Within HSE06@PBE, KNaH<sub>2</sub>S<sub>2</sub> [Pm, #6] is found to have a calculated E<sub>gap</sub> of 3.89 eV. Within PET-MAD-S 1.6 (machine-learned potential), SrBi<sub>3</sub> [Pm-3m, #221] (keeping the CaBi<sub>3</sub> lattice) is found to have a bulk modulus of 56 GPa. Within PET-OMat-S (machine-learned potential), AgI [Fm-3m] is found to have an average volume per atom of 29.0 Å³/atom. In the lab, AgI (P6mm) shows a volume of 34.45 Å³/atom (diffraction). Within PET-OMat-S (machine-learned potential), YGa<sub>2</sub>AlN<sub>4</sub> [Pm, #6] (uniaxially strained by +1.6% along [100]) is found to have an E<sub>strain</sub> of 1.772 meV atom⁻¹ and a uniaxial stress σ (positive in tension) of 2.754 GPa. Tl2ClI [Amm2] was studied in DFT (LDA), where its average volume per atom equals 31.6 Å³/atom. Within DFT-PBEsol, TiMo<sub>2</sub>CN<sub>2</sub> [P-3m1, #164] is found to have a density of 7.925 g cm⁻³, an average distance from each atom to its closest neighbor of 2.126 Å, a lattice parameter a of 3.006 Å, a c of 7.493 Å and an average of the 6 shortest interatomic distances from the Mo site of 2.165 Å. Within DFT-PBE, PbSnTi<sub>2</sub>O<sub>6</sub> [P4/mmm, #123] (keeping the PbSnZr<sub>2</sub>O<sub>6</sub> lattice) is found to have a calculated smallest direct gap of 1.482 eV. CaAl2Si2 [P-3m1] was studied in PET-OMat-S (machine-learned potential), where its average volume per atom equals 21.2 Å³/atom. Experiment gives CaAl2Si2 (P-3m1) a volume of 21.11 Å³/atom (diffraction). ordered Hf<sub>0.5</sub>Ti<sub>0.5</sub>Si<sub>2</sub> [F222, #22] was studied in PET-OMAD-S (machine-learned potential), where its average volume per atom equals 14.9 Å³/atom. HfTi7Si8 [Fmmm] (+3% biaxial strain in the (100) plane) was studied in DFT (r2SCAN), where its average DOS within approximately ±0.4 eV of the Fermi level equals 0.559 states/eV per atom, its E<sub>strain</sub> equals 15.13 meV atom⁻¹ and its average of the two in-plane principal stresses (tension taken as positive) equals 5.521 GPa. Co [Fm-3m, #225] was studied in DFT (LDA), where its bulk modulus equals 259 GPa. As measured, it has a bulk modulus of 182 GPa (300 K). TaCrN<sub>2</sub> [P4/mmm, #123] (biaxial ε<sub>∥</sub> = +3%, (001) plane) was studied in DFT-PBEsol, where its average volume per atom equals 10.2 Å³/atom.